formula & space group & system & theory & remark & calculated Eg (direct) [eV] & measured \\
\hline
BeBrCl & Pbam & [001] axis strained uniaxially by -3% & HSE06@PBE & - & 7.145 & - \\
Ga₂In₃BN₆ & Cm & - & GGA-PBE & - & 0.393 & - \\
cubic caesium lead bromide & Pm3̄m & [110] axis strained uniaxially by -1% & GW (G0W0 from PBE) & - & 2.381 & - \\
ordered W₀.₅Mo₀.₅Se₂ & P6̄m2 & - & HSE06 hybrid DFT & - & 1.834 & W0.5Mo0.5Se2 (alloy, P63/mmc): smallest direct gap = 1.6 eV (80 K, reflectance) \\
CuGaSTe & I2₁2₁2₁ & ε_biax = -2.4% in the (010) plane & GGA-PBEsol & - & 0.212 & - \\
HfZrS₂Se₂ & Pm & +2.4% axial strain along [010] at fixed cross-section & WC & - & 0.601 & - \\
Mg₂ZnO₃ & P3̄m1 & -2.4% biaxial (0001) strain at constant perpendicular cell length & HSE06@PBE & - & 5.436 & - \\
ordered Al₀.₂₅In₀.₇₅As & P4̄3m & +1.5% [110]/[001] shear strain & HSE06 hybrid DFT & doubtful: the step to a band edge, which was taken from another method's bands, may not hold here & 0.775 & - \\
SrBiCuS₃ & Cmcm & - & HSE06 hybrid DFT & - & 2.548 & - \\
yttrium orthotantalate (YTaO₄) & P4̄m2 & 2.5 GPa & GGA-PBEsol & - & 2.801 & YTaO4 (C2/c) at ambient pressure: band gap = 5.0 eV (transmittance) \\
Ba₃SrSn₄O₁₂ & Pmm2 & - & HSE06@PBE & - & 2.749 & - \\
HfZrSe4 & Pc & on the lattice of HfVSe4 & HSE03 & - & 1.031 & - \\